Simulation summary

HfTaSe<sub>4</sub> in P2/m
functional: PET-OMat-S (machine-learned potential)
remark: doubtful: it includes the strain energy of another functional's geometry
formation energy: -1.02 eV/atom

Ni<sub>4</sub>Fe<sub>3</sub> in C2/m, (001) slab, 5.8 Å film
functional: PBE
surface energy: 2.11 J/m2

ilmenite NbLiO<sub>3</sub>, (10-11) slab, 13.0 Å film
functional: HSE06@PBE
ionization energy: 8.60 eV

ordered AlAs<sub>0.5</sub>Sb<sub>0.5</sub> in P3m1, (11-20) slab, 8.4 Å film
functional: HSE06@PBE
calculated band gap: 1.86 eV

Be<sub>4</sub>Si<sub>3</sub>GeAs<sub>4</sub>P<sub>4</sub> in Cm
functional: PBE
volume: 18.4 Å³/atom

PbFCl-type SrFI
functional: PBE
highest zone-centre vibration of the computed cell: 292.9 cm⁻¹

FeNi in R-3m
functional: PBEsol
lattice constant a: 2.469 Å
lattice constant c: 12.21 Å
density: 8.855 g/cm³
mean distance to the nearest neighbour: 2.469 Å
shortest distance between two atoms: 2.469 Å
lab value: FeNi (tetrataenite, P4/mmm): density = 8.275 g/cm³ (calculated from cell)

HfZrSi2O8 in I-4m2, Al substituting for Si (site 2 of 2), 1 in 6
functional: AM05
remark: doubtful
net spin moment of the cell: 0.399 μB
largest spin moment on one atom: 0.042 μB

W2MoSi6 in C222, neutral W vacancy, 36-atom cell, from the pure elements
functional: SevenNet-l3i5 (machine-learned potential)
formation energy: 2.03 eV

ordered In<sub>0.375</sub>Ga<sub>0.125</sub>Al<sub>0.5</sub> in Pm
functional: PET-OMat-S (machine-learned potential)
bulk modulus: 47 GPa

CuNaO<sub>2</sub> in Cmcm, neutral oxygen vacancy defect (v<sub>O</sub>), 32-atom cell, from the pure elements
functional: MS2
remark: doubtful: it includes the strain energy of another functional's geometry
formation energy: 2.40 eV

delta-GaSe in P63mc, sheet, 2 layers
functional: r2SCAN+D3(BJ)
calculated band gap: 2.05 eV
lab value: GaSe (P63mc): band gap = 2.3 eV (film, 3 layers, 77 K, scanning tunnelling spectroscopy)